Simulation summary

crystal, space group, case, theory, remark, refractive index, birefringence, lab value
KTaO3, Pm-3m, -, r2SCAN+D3, "of the electrons alone, at long wavelengths", 2.21, 0.000, "refractive index 2.152 (single crystal, refractive index at 1539 nm)"
NaBa4Sb3O12, Im-3m, -, B3LYP, "of the electrons alone, at long wavelengths", 1.95, 0.000, -
spinel CoCr2O4, Fd-3m, lattice parameters and atomic positions from r2SCAN+U, "r2SCAN+U with independent particles and r2SCAN+U's gap, at long wavelengths", -, 2.28, 0.000, -
BaGa2Si2O8, C2/c, -, revPBE, "of the electrons alone, at long wavelengths", 1.68, 0.0114, -
akermanite Ca2MgSi2O7, -, -, r2SCAN, "of the electrons alone, at long wavelengths", 1.66, 0.00828, "refractive index 1.63 (akermanite, at 589 nm, single value for birefringent crystal), size of the birefringence 0.008 (åkermanite)"
clausthalite (PbSe), -, based on the r²SCAN-rVV10 crystal structure, PBEsol, "on the structure from r²SCAN+rVV10, of the electrons alone, at long wavelengths", 4.85, 0.000, refractive index 4.74 (at 10420 nm)
rocksalt SnTe, Fm-3m, -, HSE06, "of the electrons alone, at long wavelengths", 6.62, 0.000, refractive index 6.5
double perovskite Ca2InNbO6, -, -, HSE06, "of the electrons alone, at long wavelengths", 2.03, 0.0210, -
scheelite-type CaMoO4, I41/a, -, HSE06, "of the electrons alone, at long wavelengths", 1.87, 6.11e-05, "refractive index 1.974 (powellite, tetragonal, at 589 nm), size of the birefringence 0.011 (powellite, at 589 nm)"
rocksalt CaS, -, geometry optimized with r2SCAN, PBEsol, "on the structure from r²SCAN, of the electrons alone, at long wavelengths", 2.26, 0.000, -
Sr2AlNbO6, Fm-3m, on the r2SCAN+rVV10 structure, r2SCAN, "of the electrons alone, at long wavelengths", 2.06, 0.000, -
BaZnP2O7, P-1, -, RPBE, "of the electrons alone, at long wavelengths", 1.66, 0.0751, -